Simulation summary

compound	symmetry	theory	result	lab value
Ca6Zn2N	P21/c	r²SCAN	mean atomic volume 27.9 Å3/atom	-
BaCoOS	Cmcm	r²SCAN	Co quadrupolar coupling constant CQ (absolute value) 28.2 MHz; frequency of the uppermost Co NQR line 6.03 MHz; electric field gradient (EFG) Vzz at oxygen nuclei 6.19 ×10²¹ V/m²; asymmetry parameter of the electric field gradient at O 0.13; O quadrupolar coupling constant CQ (absolute value) 3.83 MHz; frequency of the uppermost O NQR line 1.15 MHz	-
tetragonal Ba2OTe	P4/nmm	HSE06	calculated smallest direct band-gap energy Eg,dir 2.61 eV; calculated SOC-corrected band gap 2.37 eV; calculated smallest same-k valence-to-conduction gap with SOC 2.37 eV	optical gap 3.0 eV (approximate value), optical gap 2.93 eV (for light polarised perpendicular to c, at an unstated temperature, by optical absorption, on a thin flake of a single crystal)
monoclinic Rh8Pt3	C2/m	r²SCAN	minimum rhodium–platinum bond distance d_min 2.69 Å; nearest-neighbour Rh–Rh distance 2.69 Å	-
monoclinic K3Ba2PaO6	C2/m	r2SCAN shifted to the HSE06 gap	n∞ 1.79; optical permittivity ε_opt 3.22; 589 nm refractive index 1.82; birefringence Δn at long wavelengths 0.057; birefringence value (Δn) at λ = 589 nm 0.062; νd 38	-
C12H16N3O2	C2/c	r2SCAN+rVV10	electron effective mass m* 18.00 mₑ	-
orthorhombic CuMgPt2O6	Cmmm	r2SCAN shifted to the HSE06 gap	n∞ 2.51; optical permittivity ε_opt 6.32; 589 nm refractive index 2.68; birefringence Δn at long wavelengths 0.103; birefringence value (Δn) at λ = 589 nm 0.132; absorption threshold for vertical transitions at α = 1 μm⁻¹ 2.68 eV	-
orthorhombic Fr2ThF6	Immm	r²SCAN	electron effective mass m* 0.46 mₑ	-
orthorhombic Li2CrO4·2H2O	P2_12_12_1	r²SCAN	mean atomic volume 9.6 Å3/atom	-
tetragonal Hf3Fe2In	P4/mmm	r²SCAN	average QTAIM atomic volume of Hf 15.6 Å3; average QTAIM atomic volume of Fe 17.9 Å3; average QTAIM atomic volume of In 24.7 Å3	-
monoclinic Pd5B	P2_1/c	r²SCAN	partial DOS of Pd 4d states at EF per eV and Pd atom 0.25; partial DOS of B 2p states at EF per eV and B atom 0.11	-
cubic Hf3Al3N	Fd-3m	r²SCAN	shear modulus G 100 GPa; elastic modulus 247 GPa; Poisson ratio 0.23; mass density 9.41 g/cm3; bulk modulus 153 GPa; universal elastic anisotropy index 0.01	-
orthorhombic Ca3Ni3Zn8	Immm	r²SCAN	ħω_p (intraband, unscreened) 4.41 eV; lowest bare plasma energy over all polarisations 3.66 eV; lowest-energy plasmon 11.53 eV; quasi-static Q_LSPR (−ε1/ε2) at 633 nm 0.65; αs (opaque sample) 30 %; visible transmittance T_vis at a film thickness of 10 nm 27 %	-
monoclinic CoRhSe4	P2/m	r2SCAN+rVV10	absorption cross section per particle volume (C_abs/V) for a small sphere immersed in water, 400 to 700 nm 16 μm²/μm³; absorption cross section per particle volume (C_abs/V) for a small sphere immersed in water, 700 to 1350 nm 7.1 μm²/μm³	-
K3Sm2ErS6	C2/m	r2SCAN+rVV10	mean atomic volume 26.0 Å3/atom	-
orthorhombic YSb3O9	Cmcm	r²SCAN	heat of formation -1.97 eV per atom	-